HSEsol run on rhombohedral GeTe finished: calculated least direct gap = 0.89 eV, density = 6.27 g/cm³, energy above competing phases = 18 meV/atom [measured: density = 6.19 g/cm³ (rhombohedral)]
HSEsol run on GaAl2N3 (Pnnm) finished: calculated least direct gap = 4.74 eV, density = 4.30 g/cm³, energy above competing phases = 31 meV/atom [measured: GaAl2N3 (alloy, P63mc): band gap = 4.87 eV (film, optical transmittance and reflectance)]
HSE06 hybrid DFT run on As4FO8Ta (No. 99) finished: calculated least direct gap = 4.53 eV, calculated band gap with spin-orbit coupling = 3.83 eV, density = 4.07 g/cm³, energy above competing phases = 94 meV/atom
HSE06 hybrid DFT run on CaSnTe2 (No. 123) finished: calculated least direct gap = 0.50 eV, calculated band gap with spin-orbit coupling = 0.25 eV
HSE06 hybrid DFT run on CoCrO6W (No. 149) finished: calculated least direct gap = 2.42 eV
HSE06 hybrid DFT run on BiNSr3 (No. 194) finished: calculated least direct gap = 1.08 eV [measured: BiNSr3 (Pm-3m): optical gap = 0.89 eV (at an unstated temperature, by diffuse reflectance, on a powder)]
r2SCAN+rVV10 run on In2MgN4Sn (No. 31) finished: calculated least direct gap = 0.85 eV
HSE06 hybrid DFT run on AsGeMo (No. 8) finished: calculated least direct gap = 0.38 eV, density = 8.16 g/cm³, energy above competing phases = 33 meV/atom
HSE06 hybrid DFT run on Li6S5Sn4 (No. 12) finished: calculated least direct gap = 0.54 eV
r2SCAN meta-GGA run on KP3 (P1), no spin finished: calculated least direct gap = 2.17 eV
HSE06+D3 run on BaBi2O4 (No. 166) finished: calculated least direct gap = 3.60 eV, density = 7.43 g/cm³, energy above competing phases = 99 meV/atom
r2SCAN+rVV10 run on TiO(SeO3) (P21/c) finished: calculated least direct gap = 2.97 eV
r2SCAN+rVV10 run on ZnAlAsSe (R3m) finished: calculated least direct gap = 1.82 eV
HSE06 hybrid DFT run on As3Mg2Sr2 (No. 12) finished: calculated least direct gap = 1.10 eV
HSE06 hybrid DFT run on BeSe2Zn (No. 115) finished: calculated least direct gap = 3.51 eV
HSE06 hybrid DFT run on KTe2Y (No. 166) finished: calculated least direct gap = 3.04 eV